First-principles data

SnCr₃La in P2₁/m / r²SCAN / atomic volume: 20.8 Å3/atom
Co₃ScBa in P3m1 / r²SCAN / maximum local magnetic moment: 1.91 μB / magnetic polarization J: 0.38 T / spin polarization ratio at the Fermi energy (absolute value): 52 % / energy of the lowest non-ferromagnetic order relative to the ferromagnetic state: 5 meV per magnetic atom
AlBN₂ in P2₁ / r²SCAN / atomic volume: 9.3 Å3/atom
Ti₃ScMg₂S₈ in R3̄m, u: 5.3, j: 0.68, double counting: fixed, bands: r2scan, kelvin: 600 / r2SCAN+DMFT at 600 K with U = 5.3 eV, J = 0.68 eV and a fixed double counting, paramagnetic / calculated paramagnetic-phase band gap from dynamical mean-field theory: 0.0 eV / largest long-time local moment (z component, paramagnetic DMFT): 0.77 μB / maximum root-mean-square z component of the instantaneous local moment in DMFT: 1.53 μB
ScAs₃S₆ in C2/m / r2SCAN+rVV10 / atomic volume: 23.2 Å3/atom
MoYSe₃ in P1̄ / r2SCAN+rVV10 / maximum local magnetic moment: 1.73 μB / magnetic polarization J: 0.00 T / spin polarization ratio at the Fermi energy (absolute value): 0.00 % / energy of the lowest non-ferromagnetic order relative to the ferromagnetic state: -29 meV per magnetic atom
In₂BiTe₄ in I4/m / HSE / calculated direct gap Eg^dir: 1.27 eV
V₄ZrAs₂ in P4₂/mnm / GGA-PBEsol / atomic volume: 15.0 Å3/atom
VTiAgO₅ in P2₁2₁2₁ / r²SCAN / magnetic moment: 0.00 μB per atom
Rh₄As₃ in Pnma / r²SCAN / compression modulus: 183 GPa
GaCrVN in Pmma / r²SCAN / G: 104 GPa / Young's modulus (Y): 254 GPa
TeO₂ (tellurium dioxide) in P2₁/m / r2SCAN+D4 / atomic volume: 15.7 Å3/atom [expt.: TeO2 (P41212): volume 14.66 Å³/atom (diffraction)]
V3AlBi in P21/m / r2SCAN+rVV10 / atomic volume: 18.6 Å3/atom
CuFeF6 in R32, (11-20) surface / r2SCAN+U / surface formation energy: 0.84 J m-2
Sr₅P₂O₂ in Pbcm / r²SCAN / density: 3.96 g/cm3 / E_hull (compound itself excluded from the hull): 52 meV per atom / cohesive energy: 4.37 eV/atom
ReN (rhenium mononitride) in P6₃/mmc / r²SCAN / atomic volume: 9.7 Å3/atom
SnMn₃VTi in P3m1 / r²SCAN / magnetic moment: 0.90 μB per atom
Cr₂MgTe₄ in Fd3̄m / HSE06+D3 / calculated direct gap Eg^dir: 1.38 eV / density: 5.76 g/cm3 / E_hull (compound itself excluded from the hull): 39 meV per atom
AgCuRhTiO4 in C2/m / r2SCAN+U / atomic volume: 11.5 Å3/atom
omega-phase titanium / r²SCAN (remark: the magnetic order is undecided) / maximum local magnetic moment: 0.46 μB / magnetic polarization J: 0.05 T / spin polarization ratio at the Fermi energy (absolute value): 9 % / energy of the lowest non-ferromagnetic order relative to the ferromagnetic state: -1.3 meV per magnetic atom
MgAl2Te4 in I-4 / HSE / calculated bandgap energy: 2.93 eV
SrLaYHfO6 in P21 / r²SCAN / compression modulus: 154 GPa
ScTi2N in Cmmm / r2SCAN+DMFT at 600 K with a fixed double counting / magnetic-ion PDOS normalized to the total DOS at the poorer DMFT gap edge (0 when the gap is absent or determined by a wide band): 0.00 %
VMn₂Te₅ in C2/m / r2SCAN+rVV10 / E_form: -0.43 eV/atom